Simulation summary

Calculations on rock-salt aluminum nitride (-1.5% biaxial strain in (111), no Poisson relaxation) with GLLB-SC yield a calculated smallest direct gap of 8.539 eV. In experiments on AlN (F-43m), the smallest direct gap is 5.93 eV (film, spectroscopic ellipsometry).
With DFT-r2SCAN, we obtain for In<sub>2</sub>GaAlN<sub>4</sub> in P3m1 (remark: without LO-TO splitting) a highest zone-center phonon frequency of 757 cm⁻¹.